We ran SCAN on cerium monotelluride (CeTe) (Fm-3m, cubic) (remark: doubtful: the cell isn't fully relaxed) and found that its magnetization M is 0.7 μB per atom.
We ran PBE on ordered GaP0.25As0.5Sb0.25 (Amm2, orthorhombic) (+2% uniaxial strain along [010]) and found that its average volume per atom is 25 Å³/atom.
We ran PET-MAD-S 1.6 (machine-learned potential) on Pb5Sn2Si (P3m1, trigonal) (remark: without LO-TO splitting) and found that its highest phonon wavenumber at q = 0 (without LO–TO splitting) is 296 cm⁻¹.
We ran Tersoff (force field) on ordered Si0.5Ge0.5 (Pm, monoclinic) (-1% uniaxial strain along [001]) (remark: without LO-TO splitting) and found that its highest phonon wavenumber at q = 0 (without LO–TO splitting) is 507 cm⁻¹. Experimentally, Si0.5Ge0.5 (diamond-type random alloy, Fd-3m) has a highest zone-centre phonon of 490 cm⁻¹ (film, 300 K, Raman scattering).
We ran PBE+D3 on Pb3Cd5Te8 (Cm, monoclinic) and found that its average volume per atom is 35 Å³/atom.
When Cr2Nb3N5 (C2/m, monoclinic) (+3.6% biaxial strain in the (100) plane) is calculated with MACE-MPA-0 (machine-learned potential), the strain energy is 23.93 meV/atom and the average in-plane normal stress (+ tensile, − compressive) is 9.849 GPa.
We ran PBEsol on BaAlGeH (P3m1) (-1.5% uniaxial strain along [0001]) and found that its strain energy is 0.855 meV/atom and its longitudinal stress in uniaxial tension (+) or compression (−) is -0.812 GPa.
When ordered Ga0.5Al0.5N (P3m1, trigonal) is calculated with GW (G0W0 from PBE), the computed direct band gap is 4.258 eV.
When NiPd3FeMn3 (Imm2, orthorhombic) (-1.5% uniaxial strain along [100]) is calculated with AM05 (remark: not the ground state), the density of states within about 0.2 eV of the Fermi energy is 0.836 states/eV per atom, the spin polarization around the Fermi energy is -59.29 % and the maximum spin magnetic moment on a single atom is 3.634 Bohr magnetons.
When Ni2Pt2MoSi4 (P3m1, trigonal) is calculated with MACE-MPA-0 (machine-learned potential), the average volume per atom is 15 Å³/atom.
When ScInAsCl (R3m, rhombohedral) (at 8 GPa) is calculated with GW (G0W0 from PBE), the computed E_gap is 1.3 eV.
When MoSnSe4 (P21/m, monoclinic) is calculated with LDA, the average volume per atom is 22 Å³/atom.
When Fe2BiTiO6 (R3, rhombohedral) is calculated with PET-OMat-S (machine-learned potential), the B0 is 139 GPa.
We ran PBE on MnP-type FeP (Pnma) and found that its magnetization M is 0.0 μB per atom.
When ordered Sr0.5Ca0.5CuSb (P-3m1, trigonal) (+1% uniaxial strain along [0001]) is calculated with PBE, the strain energy is 0.413 meV/atom and the longitudinal stress in uniaxial tension (+) or compression (−) is 0.522 GPa.
We ran GFN1-xTB (tight binding) on wurtzite InN (P63mc) (-1% biaxial strain in the (11-20) plane) and found that its strain energy is 1.401 meV/atom and its average in-plane normal stress (+ tensile, − compressive) is -1.311 GPa.